Simulation summary

compound, symmetry, case, theory, result, measured
alpha-NaFeO2-type KBiS2, -, "(11-20) surface, thickness t = 10.2 Å", RPBE, calculated electronic band gap 1.20 eV, "bulk KBiS2 (R-3m): band gap 1.55 eV (powder, diffuse reflectance)"
TaMoS4, Cm, "sheet, 1 layer", revPBE, work function 5.83 eV, -
zinc-blende InP, F-43m, -, r2SCANh, calculated electronic band gap 1.35 eV, band gap 1.3 eV (p-type)
InAlN2, "R3m, No. 160", "(11-20) surface, thickness t = 9.9 Å", PBEsol, specific surface energy 1.54 J/m2, -
rhombohedral SbI3, "R-3, No. 148", "2D slab, thickness 1 layer", PBE+D3(BJ), ionisation energy 6.08 eV, -
Cd2AsCl, "P3m1, No. 156", "(11-20) surface, thickness t = 4.4 Å", PBEsol, mean nearest-neighbor separation 2.526 angstrom; slab thickness between the outermost nuclei 3.339 angstrom; shortest interatomic distance 2.500 angstrom, -
CrTiHfN3, "Imm2, No. 44", "neutral vacant Cr site, pure-element reservoirs, 30-atom supercell", PBE, formation energy -0.04 eV, -
Hf3TiC2N2, "P4mm, No. 99", -, PET-OMAD-S (machine-learned potential), bulk modulus B 244 GPa, -